Calculated properties

formula  space group  case  theory  remark  volume per atom [Å^3/atom]  measured
hexagonal niobium molybdenum sulfide (NbMo3S8)  No. 187  -  PBE+D3(BJ)  -  17.6  -
tetragonal magnesium iron oxide (MgFe2O4)  No. 141  -  DFT-PBEsol  -  10.6  MgFe2O4 (P4122): volume 9.98 Å³/atom (diffraction)
tetragonal LiCs2SbBr6  No. 123  -  DFT (LDA)  -  32.1  -
LiLaTi2O6  P4/mmm  -  DFT-PBE  -  11.8  -
HfNCl  R-3m  +0.8% biaxial strain in the (0001) plane  PET-OMAD-S+D3(BJ) (machine-learned potential)  -  16.2  -
hexagonal copper molybdenum nitride (CuMoN2)  No. 194  -  PET-OMat-S (machine-learned potential)  -  9.9  -
Li2DyCo  P-43m  -  DFT-PBE  -  17.4  -
cubic ScHfMn4 intermetallic  No. 216  -  DFT-PBEsol  -  13.5  -
trigonal ordered Sn0.8125Si0.1875  No. 156  -  GFN1-xTB (tight binding)  -  31.8  -
rhombohedral FeBiO3  No. 161  -  DFT (r2SCAN)  -  12.4  volume 12.40 Å³/atom (10 K, diffraction)
orthorhombic titanium tungsten oxide (TiWO5)  No. 38  (100) biaxial strain, ε = +1.5%  DFT (LDA)  -  13.0  -
rhombohedral lead cadmium telluride (PbCdTe2)  No. 166  (0001) biaxial strain, ε = -1.5%  DFT (LDA)  -  29.2  -
monoclinic iridium nickel silicide (IrNi3Si4)  No. 6  (100) biaxial strain, ε = +1%  GFN1-xTB (tight binding)  doubtful: it relaxed to a cell whose proportions differ from the given one's by over 8%  14.4  -
rhombohedral CoFe intermetallic  No. 166  -  EAM (force field)  -  11.3  CoFe (Pm-3m): volume 11.66 Å³/atom (diffraction)
monoclinic AlGa6P2As5  No. 8  -  GFN1-xTB (tight binding)  -  23.2  -
hexagonal scandium indium oxide (ScInO3)  No. 194  -  PET-OMAD-S (machine-learned potential)  -  12.7  -
PtPd2  Fmmm  -  EAM (force field)  -  14.7  -
SnSi3O8  Pmmm  -  rigid-ion Morse (force field)  -  9.2  -
orthorhombic AlB3P4  No. 44  -  PBE+D4  -  17.0  -
fcc Ti  -  -  GFN1-xTB (tight binding)  -  18.4  Ti (P63/mmc): volume 17.64 Å³/atom (diffraction)
zinc-blende InP  F-43m  +1% biaxial strain in the (001) plane  PBEsol+D3(BJ)  -  25.4  unstrained InP (F-43m): volume 25.41 Å³/atom (diffraction)
monoclinic magnesium zinc sulfide (Mg5ZnS6)  No. 12  uniaxial [100] strain of -2%  DFT-PBEsol  -  16.9  -
CsCl-type AgLa  No. 221  -  DFT (r2SCAN)  -  27.8  volume 26.58 Å³/atom (diffraction)
trigonal bismuth selenide (Bi2Se)  No. 164  -  GFN1-xTB (tight binding)  doubtful: it relaxed to a cell whose proportions differ from the given one's by over 8%  28.5  -